{"formula": "α-ditantalum carbide", "case": "+3% biaxial strain parallel to (11-20), zero out-of-plane strain", "xc": "r2SCAN", "remark": "doubtful", "Fermi velocity averaged over the Fermi surface [10⁵ m/s]": 4.212}
{"formula": "Ga4Sb3PS4", "sg": "Cm, No. 8", "xc": "PET-OMat-S (machine-learned potential)", "remark": "doubtful: it relaxed to a cell whose proportions differ from the given one's by over 8%", "VRH shear modulus G [GPa]": 15.84, "Young's modulus (Voigt–Reuss–Hill average) [GPa]": 35.81, "ν_VRH": 0.130, "aggregate compressional wave velocity VP [km/s]": 2.963, "vt (polycrystal) [km/s]": 1.932, "Debye characteristic temperature from elastic data [K]": 212.3}
{"formula": "Cu5V", "sg": "Cmmm, No. 65", "xc": "OFR2", "electronic density of states near the Fermi level (within about 0.2 eV) [states/eV per atom]": 0.629, "spin polarization P close to the Fermi level [%]": 25.77, "maximum local spin moment [μ_B]": 1.792}
{"formula": "Pb3AuPd12", "sg": "P4/mmm, No. 123", "xc": "TASK", "calculated bandgap energy [eV]": 0.00}
{"formula": "Zn3STe2", "sg": "C222, No. 21", "case": "(001) in-plane biaxial strain of -2.25%", "xc": "PBEsol+D3(BJ)", "calculated Eg (direct) [eV]": 0.272}
{"formula": "Pd3AuY2", "sg": "P4mm, No. 99", "case": "+0.5% [100] uniaxial strain", "xc": "HSE06", "strain-induced change in total energy [meV per atom]": 0.103, "applied uniaxial stress (σ > 0 for tension) [GPa]": 0.332}
{"formula": "MgSbTe2Cl", "sg": "C2/m, No. 12", "xc": "LDA", "me* [m_e]": 0.18}
{"formula": "palmierite-type strontium orthovanadate", "case": "+3% biaxial strain parallel to (0001), zero out-of-plane strain", "xc": "r2SCAN", "me* [m_e]": 2.23}
{"formula": "orthorhombic CuSrO2", "case": "+2% [010] uniaxial strain", "xc": "MACE-MPA-0 (machine-learned potential)", "V/N [Å³/atom]": 14.0}
{"formula": "AlGaBAs3", "sg": "Cm, No. 8", "xc": "r2SCAN", "remark": "doubtful", "me* [m_e]": 0.27}
{"formula": "CuSbTe2", "sg": "Cmmm", "xc": "PET-MAD-S 1.6 (machine-learned potential)", "remark": "without LO-TO splitting", "highest Γ-point phonon frequency [1/cm]": 161}
{"formula": "defect chalcopyrite mercury selenogallate", "case": "+3% uniaxial deformation along [001], cell otherwise fixed", "xc": "r2SCAN", "mh* (harmonic average over directions) [m_e]": 0.304, "strain-induced change in total energy [meV per atom]": 3.709, "applied uniaxial stress (σ > 0 for tension) [GPa]": 1.622}
{"formula": "Fe5B2Ga", "sg": "I4/mcm, No. 140", "xc": "SevenNet-l3i5 (machine-learned potential)", "VRH shear modulus G [GPa]": 62.71, "Young's modulus (Voigt–Reuss–Hill average) [GPa]": 164.4, "elastic stiffness c11 [GPa]": 217.1, "elastic stiffness c12 [GPa]": 111.5, "elastic stiffness c13 [GPa]": 111.1, "elastic stiffness c33 [GPa]": 199.9}
{"formula": "MnAg2GeSe4", "sg": "I-42m, No. 121", "xc": "HSE06", "heat of formation [eV atom⁻¹]": -0.47}
{"formula": "TaWV2C4", "sg": "C2/m", "case": "on the lattice of ZrWV2C4", "xc": "PBEsol", "K0 [GPa]": 286}
{"formula": "Sn8Ni2Co", "sg": "P-1, No. 2", "xc": "BEEF-vdW", "electronic density of states near the Fermi level (within about 0.4 eV) [states/eV per atom]": 0.539}
{"formula": "epsilon-tantalum mononitride", "sg": "P-62m, No. 189", "case": "+1.2% [1-100]/[11-20] shear strain", "xc": "HSE06", "calculated bandgap energy [eV]": 0.00, "lab value": "unstrained TaN (ε, hexagonal, P-62m): band gap 0 eV (a metal, no gap)"}
{"formula": "SrMnWO6", "sg": "P312", "xc": "HSE06", "K0 [GPa]": 110}
{"formula": "yttrium vanadate", "sg": "I4_1/amd, No. 141", "xc": "r2SCAN", "mh* (harmonic average over directions) [m_e]": 4.209}
{"formula": "CdAlBr5", "sg": "Immm", "xc": "LDA", "remark": "doubtful: the gap is so narrow that the bands may be crossed or inverted", "calculated bandgap energy [eV]": 0.14}
{"formula": "YIn2AlN4", "sg": "C2/m", "xc": "r2SCAN", "me* [m_e]": 0.16}
{"formula": "Mn2Fe3", "sg": "I4/mmm, No. 139", "xc": "PBEsol", "V/N [Å³/atom]": 10.7}
{"formula": "Ru3CuAl4", "sg": "P2/m", "xc": "r2SCAN", "electronic density of states near the Fermi level (within about 0.2 eV) [states/eV per atom]": 0.425}
{"formula": "Ni2RhIr7", "sg": "P3m1, No. 156", "case": "-3% [0001] uniaxial strain", "xc": "r2SCAN+SOC", "remark": "doubtful: the average over energy may be far from the value at the Fermi level itself, and can even change the other way", "electronic density of states near the Fermi level (within about 0.2 eV) [states/eV per atom]": 1.215}
{"formula": "Ba6Sr5CaMg4", "sg": "C2/m", "case": "+1% biaxial strain in the (010) plane", "xc": "PBEsol", "electronic density of states near the Fermi level (within about 0.4 eV) [states/eV per atom]": 1.295, "⟨σ∥⟩ (tension positive) [GPa]": 0.159}
{"formula": "lanthanum orthotantalate", "sg": "Pbca, No. 61", "xc": "HSE06", "a-axis lattice constant [Å]": 7.537, "b-axis length [Å]": 7.892, "lattice constant c [Å]": 11.16, "density [g/cc]": 7.682, "average distance from each atom to its closest neighbor [Å]": 2.036, "smallest first-neighbour distance of tantalum [Å]": 1.918, "lab value": "a = 7.464, b = 7.829, c = 11.218 Å (diffraction, on the paper's own axes)"}
{"formula": "TiMo2TaS8", "sg": "P-6m2", "case": "+1.6% uniaxial strain along [1-100], other dimensions held", "xc": "HSE06+D3(BJ)", "electronic density of states near the Fermi level (within about 0.4 eV) [states/eV per atom]": 0.201}
{"formula": "RhSc2Mg", "sg": "P4/mmm, No. 123", "case": "at the lattice parameters of MgSc2Co", "xc": "r2SCAN+SOC", "electronic density of states near the Fermi level (within about 0.2 eV) [states/eV per atom]": 0.688}
{"formula": "ordered Cs0.5K0.5Te0.5Se0.5", "sg": "P3m1, No. 156", "case": "+2.4% [11-20] uniaxial strain", "xc": "PBEsol", "V/N [Å³/atom]": 42.1}
{"formula": "ZnCu2Si2", "sg": "C2/m, No. 12", "case": "(001) in-plane biaxial strain of -1%", "xc": "r2SCAN", "V/N [Å³/atom]": 14.4}
{"formula": "Co3CuAl4", "sg": "P2/m", "xc": "LDA", "remark": "doubtful: it includes the strain energy of another functional's geometry", "heat of formation [eV atom⁻¹]": -0.46}
{"formula": "Ni2FeTe4", "sg": "C2/m, No. 12", "case": "(100) in-plane biaxial strain of +1%", "xc": "r2SCAN", "net magnetization [μB/atom]": 0.22}